Al<sub>6</sub>VTi in P4/mmm / PBEsol / resistivity ρ at 300 K 19.7 μΩ cm
Ir<sub>5</sub>W in Cmmm / PBEsol / bulk modulus B 376 GPa
ZnPb<sub>3</sub>SeTe<sub>3</sub> in Pm / r2SCAN+SOC / V/N 35.5 Å³ per atom
Hf2Zr2O in P4/mmm / MACE-MPA-0 (machine-learned potential) / elastic constant C<sub>44</sub> 81.51 GPa / Poisson's ratio (Voigt–Reuss–Hill average) 0.304 / longitudinal wave velocity of the polycrystalline aggregate 4.572 km s⁻¹ / speed of sound (shear waves, polycrystal) 2.428 km s⁻¹ / elastic Debye temperature θ<sub>D</sub> 305.0 K
nickel thiogallate (NiGa<sub>2</sub>S<sub>4</sub>) in I-4 / r2SCAN+rVV10 (remark: doubtful: it includes the strain energy of another functional's geometry) / formation enthalpy -0.72 eV per atom
YAu2In2 in I4/mmm / MS2 (remark: doubtful: it includes the strain energy of another functional's geometry) / formation enthalpy -0.56 eV per atom
Mn<sub>3</sub>HgSeTe<sub>3</sub> in P3m1 / PBEsol+SOC (remark: not the ground state) / net magnetization 1.87 μ_B/atom
KSbSe<sub>2</sub> in R-3m / PET-OMat-S+D3(BJ) (machine-learned potential) / formation enthalpy -0.72 eV per atom
ordered AlP<sub>0.2</sub>As<sub>0.2</sub>Sb<sub>0.6</sub> in Imm2 / PBEsol / CBM effective mass 0.32 m₀
wurtzite AlAs in P63mc / r2SCAN+D3(BJ) (remark: doubtful: it includes the strain energy of another functional's geometry) / formation enthalpy -0.60 eV per atom; vs experimental value: AlAs (F-43m): formation enthalpy -116.3 kJ/mol (298.15 K)
dipalladium silicide (Pd<sub>2</sub>Si) in Fm-3m / LDA / calculated VBM–CBM gap 0.00 eV; vs experimental value: Pd2Si (P-62m): band gap 0 eV (a metal, no gap)
alpha-divanadium pentoxide, uniaxial strain ∥ [010]: +3% / PBE0 / calculated smallest direct gap 4.490 eV; vs experimental value: unstrained V2O5 (Pmmn): smallest direct gap 2.3 eV (powder, diffuse reflectance)